DFT results

Q: What does DFT (PBEsol) give for rhombohedral CoNi₂Cu (R3̄m, rhombohedral)?
A: The formation energy is 0.0 eV/atom.

Q: What does r2SCAN+SOC give for a neutral Bᵢ center in triclinic Ag₄Al₃ (P1, triclinic) (28-atom cell)?
A: The density of states within about 0.4 eV of the Fermi level is 0.271 states/eV per atom.

Task: estimate the PBEsol+DMFT result for a neutral Pt vacancy (site 3 of 4) in Ta2Pt9Ni (P4/mmm) (24-atom cell).
Answer: largest lasting moment of a d shell in the paramagnet 0.821 μB and largest instantaneous moment of a d shell 1.081 μB

Task: estimate the r2SCAN meta-GGA result for orthorhombic Sc₃RhNi₂SiGe₂ (Amm2, orthorhombic).
Answer: formation energy -0.9 eV/atom

Q: What does DFT (PBEsol) give for a neutral N interstitial in CaZn4Al2 (I4/mmm) (28-atom cell, from the pure elements)?
A: The formation energy is -0.5 eV.

Q: What does HSE06 hybrid DFT give for rhombohedral VMoMnFeAl (R3m, rhombohedral)?
A: The calculated band gap is 0.0 eV.

Q: What does HSE06 hybrid DFT give for Fe substituting for Al in Ca4Al6O13 (I-43m) (1 in 12)?
A: The lattice constant a is 8.820 Å, the mean distance from the doped site to its 4 nearest neighbours is 1.866 Å and the change in volume per atom is 0.728 %.

Q: What does HSE06 hybrid DFT give for the (010) surface of InAlTe3 (Cc) (19.3 Å film)?
A: The surface energy is 0.3 J/m2.

Q: What does DFT (PBEsol) give for orthorhombic Ag₂GeS₂Te (Imm2, orthorhombic)?
A: The volume is 24 Å³/atom.

Task: estimate the r2SCAN meta-GGA result for the (100) surface of FeRhPd (P4/nmm) (5.4 Å film) (remark: doubtful: the cells may differ in a second way, such as a distortion that only some of them made, so their differences needn't come from the stated change).
Answer: work function 4.4 eV

Task: estimate the PBEsol+DMFT result for Zn substituting for Mn in K2MnSe2 (Ibam) (1 in 6) (remark: not the ground state).
Answer: largest lasting moment of a d shell in the paramagnet 4.769 μB and largest instantaneous moment of a d shell 4.793 μB

Q: What does DFT (PBEsol) give for the (100) surface of tetragonal RuPd₂NiGe₂ (P4₂/nmc, tetragonal) (5.5 Å film)?
A: The density of states within about 0.2 eV of the Fermi level is 0.749 states/eV per atom.

Task: estimate the PET-OMAD-S (machine-learned potential) result for the (101) surface of tetragonal AuGaSe₂ (I4̄2m, tetragonal) (5.1 Å film).
Answer: surface energy 0.3 J/m2

Task: estimate the r2SCAN meta-GGA result for the (110) surface of BaRuCoO5 (C2/c) (10.4 Å film) (remark: doubtful).
Answer: mean distance to the nearest neighbour 1.934 Å, distance between the film's outermost nuclei 8.739 Å and shortest distance between two atoms 1.774 Å

Q: What does HSE06 hybrid DFT give for the (112̄0) surface of hexagonal Mn₂Fe₅Co (P6̄m2, hexagonal) (4.9 Å film)?
A: The calculated band gap is 0.0 eV.

Q: What does DFT-LDA give for vacancy-ordered double perovskite cesium hexabromotellurate(IV)?
A: The calculated widest gap near the Fermi level is 2.114 eV and the calculated gap between filled and empty levels is 2.114 eV.
As measured, Cs2TeBr6 (Fm-3m) has an optical gap of 2.68 eV (powder, UV-visible absorption).

Task: estimate the DFT (PBEsol) result for the (100) surface of tetragonal SrLaGe₄ (I4̄m2, tetragonal) (6.7 Å film).
Answer: surface energy 0.9 J/m2

Q: What does DFT (PBEsol) give for a film with its surfaces parallel to the (001) planes of BaMg₂Au (about 13 Å thick (on the ordered crystal's own axes), with In for the outermost Mg)?
A: The work function is 3.7 eV.

Q: What does DFT-LDA give for a neutral Sc_Co center in tetragonal ScCo₄Al₈ (I4/mmm, tetragonal) (26-atom cell)?
A: The density of states within about 0.4 eV of the Fermi level is 0.568 states/eV per atom.

Task: estimate the r2SCAN meta-GGA result for a Mn_Fe center in tetragonal FePdNi₂N (P4/mmm, tetragonal) (1 in 6).
Answer: density of states within about 0.4 eV of the Fermi level 0.703 states/eV per atom, spin polarisation near the Fermi level -55.52 %, net spin moment of the cell 26.85 μB and largest spin moment on one atom 3.474 μB

Q: What does MACE-MPA-0 (machine-learned potential) give for a neutral Y_In center (site 2 of 2) in rhombohedral KYIn₂Br₆ (R3, rhombohedral) (30-atom cell, from the pure elements)?
A: The formation energy is -0.7 eV.

Q: What does HSE12s give for the (010) surface of orthorhombic ordered Sr₀.₅Ca₁.₅Ge (Pmc2₁, orthorhombic) (9.0 Å film)?
A: The electron affinity is 2.1 eV.

Q: What does HSE06 hybrid DFT give for a neutral V_La center in orthorhombic La₂Rh₃Co₂B₄ (Fmmm, orthorhombic) (33-atom cell)?
A: The density of states within about 0.4 eV of the Fermi level is 0.167 states/eV per atom.

Q: What does DFT (PBEsol) give for a film with its surfaces parallel to the (110) planes of WIr (about 8 Å thick)?
A: The lattice constant a is 4.807 Å, the lattice constant b is 5.227 Å, the mean distance to the nearest neighbour is 2.590 Å and the height between the outermost atoms is 6.757 Å.

Task: estimate the WC result for Lu substituting for La in La2Pt3GaSi4 (C222) (1 in 6) (remark: doubtful: it includes the strain energy of another functional's geometry).
Answer: substitution energy 0.9 eV

Task: estimate the DFT (PBEsol) result for the (112̄0) surface of hexagonal TaW₃N₄ (P6̄m2, hexagonal) (5.7 Å film).
Answer: work function 4.6 eV

Q: What does r2SCAN+SOC give for an Al_In center in tetragonal SrIr₂In₂ (I4/mmm, tetragonal) (1 in 10) (remark: doubtful: it includes the strain energy of another functional's geometry)?
A: The substitution energy is -0.6 eV.

Task: estimate the HSE06 hybrid DFT result for the (010) surface of orthorhombic ordered Hg₀.₂Zn₀.₈S₀.₈Se₀.₂ (Imm2, orthorhombic) (7.8 Å film).
Answer: calculated smallest direct gap 2.441 eV

Q: What does DFT-LDA give for the (100) surface of tetragonal Ru₂CuAl₃ (P4/nmm, tetragonal) (6.3 Å film)?
A: The work function is 4.9 eV.

Q: What does PET-MAD-S 1.6 (machine-learned potential) give for orthorhombic Fr₃CsCuBr₃ (Amm2, orthorhombic)?
A: The transverse speed of sound in a polycrystal is 0.825 km/s and the elastic Debye temperature is 75.34 K.

Q: What does r2SCAN+rVV10 give for a Cl_S center (site 1 of 2) in orthorhombic BaSr₂S₃ (Immm, orthorhombic) (1 in 15)?
A: The substitution energy is 0.5 eV.

Task: estimate the SOGGA result for the (110) surface of tetragonal Ti₃Co₂Cu (P4/mmm, tetragonal) (8.3 Å film).
Answer: work function 4.0 eV